Calculated properties

Calculations on the potassium palladium selenide K2PdSe2 [Immm, orthorhombic] with GGA-PBEsol yield a cell volume per atom of 26.5 Å^3/atom.
With LDA, we obtain for the cesium bismuth sulfide CsBiS2 [R3m, rhombohedral] a cell volume per atom of 28.9 Å^3/atom.
With Stillinger-Weber (force field), we obtain for Zn5Te2SSe2 [P1, triclinic] (ordering with P1 symmetry, 39% of pairs unlike) a cell volume per atom of 24.5 Å^3/atom.
Calculations on Ba10N4SeS3 [P1] with PET-OMAD-S (machine-learned potential) yield a cell volume per atom of 30.1 Å^3/atom.
Calculations on Cs4Mg2Cd2Sb3As [Fmm2, orthorhombic] with PET-OMat-S (machine-learned potential) yield a cell volume per atom of 36.6 Å^3/atom.
With HSE, we obtain for Cd3Be2Se4Te [R3m] a cell volume per atom of 25.2 Å^3/atom.
Calculations on intermetallic U2Nb [I4/mmm, tetragonal] with MACE-MPA-0 (machine-learned potential) yield a cell volume per atom of 19.5 Å^3/atom.
Calculations on the hafnium tin oxide Hf2SnO [Fdd2, orthorhombic] (at 6 GPa) with PET-OMat-S (machine-learned potential) yield a cell volume per atom of 17.5 Å^3/atom.
Calculations on Ca4GeTe2S3 [C2, monoclinic] (-1.6% uniaxial strain parallel to [100]) with GGA-PBEsol yield a cell volume per atom of 25.4 Å^3/atom.
Calculations on In2ZnTe2 [P21/m] with r²SCAN yield a cell volume per atom of 29.1 Å^3/atom.
With r²SCAN, we obtain for Mg2Cd3ZnO6 [P2/m] a cell volume per atom of 11.9 Å^3/atom.
With r²SCAN, we obtain for VCuGa2 [P4/mmm] a cell volume per atom of 13.4 Å^3/atom.
Calculations on intermetallic RhCu2Al4 [Cmmm, orthorhombic] with r²SCAN yield a cell volume per atom of 14.3 Å^3/atom.
Calculations on the cesium cadmium zinc fluoride Cs2CdZnF6 [P4/mmm, tetragonal] (ordering with P4/mmm symmetry, 33% of pairs unlike) with r²SCAN yield a cell volume per atom of 16.6 Å^3/atom.
With LAK, we obtain for Ag [Fm-3m] a cell volume per atom of 19.3 Å^3/atom. Measurements on Ag (Fm-3m) find a volume of 17.06 Å³/atom (diffraction).
Calculations on MnCu4Zn5 [P4/mmm] with LDA yield a cell volume per atom of 11.8 Å^3/atom.
Calculations on UCu2P2O10 [C2/m, monoclinic] with GGA-PBEsol yield a cell volume per atom of 13.1 Å^3/atom.
Calculations on the chromium tantalum niobium boride CrTa4NbB6 [P2/m, monoclinic] with r²SCAN yield a cell volume per atom of 11.6 Å^3/atom.
With SCAN+rVV10, we obtain for WMoSSe2Te [P3m1] a cell volume per atom of 21.0 Å^3/atom.
With HSE, we obtain for intermetallic Gd2Rh3Al [R-3m, rhombohedral] a cell volume per atom of 17.9 Å^3/atom.
With rVV10, we obtain for NiMnO2F2 [Cmmm, orthorhombic] (remark: not the ground state) a cell volume per atom of 10.8 Å^3/atom.
With HSE, we obtain for the magnesium zinc telluride MgZnTe2 [Pmn21, orthorhombic] a cell volume per atom of 31.3 Å^3/atom.
Calculations on La2C2As4ClF [Pm, monoclinic] with GGA-PBEsol yield a cell volume per atom of 23.3 Å^3/atom.
Calculations on Ir7Pt [Fmm2] (-1.5% uniaxial strain along [001]) with GGA-PBEsol yield a cell volume per atom of 14.2 Å^3/atom.
With GGA-PBEsol, we obtain for the cesium palladium sulfide Cs2PdS2 [Cmc21, orthorhombic] ((100) in-plane biaxial strain of -2.4%) a cell volume per atom of 27.8 Å^3/atom.
With SevenNet-l3i5 (machine-learned potential), we obtain for Mn3Pt4Ni4 [Immm] (-1.5% biaxial strain in the (001) plane) (remark: not the ground state; doubtful: it relaxed to a cell whose proportions differ from the given one's by over 8%) a cell volume per atom of 13.2 Å^3/atom.
Calculations on intermetallic WCuAl [Imma, orthorhombic] with EAM (force field) yield a cell volume per atom of 14.6 Å^3/atom.
Calculations on La5Nb2O12 [C2/m] with r²SCAN yield a cell volume per atom of 15.6 Å^3/atom.
Calculations on In8Bi2AsP3 [Pm, monoclinic] with r2SCAN+rVV10 yield a cell volume per atom of 24.7 Å^3/atom.
Calculations on intermetallic Hf6RhPb2 [P-62m, hexagonal] (+2% uniaxial strain parallel to [0001]) with r²SCAN yield a cell volume per atom of 21.7 Å^3/atom.
With r²SCAN, we obtain for LaZn2SbAs [P4/nmm, tetragonal] a cell volume per atom of 22.7 Å^3/atom.
With PET-MAD-S 1.6+D3(BJ) (machine-learned potential), we obtain for CO2 [Pbcn] (at 0.5 GPa) a cell volume per atom of 13.8 Å^3/atom. In the lab, CO2 (Pa-3) at ambient pressure shows a volume of 14.82 Å³/atom (150 K, diffraction).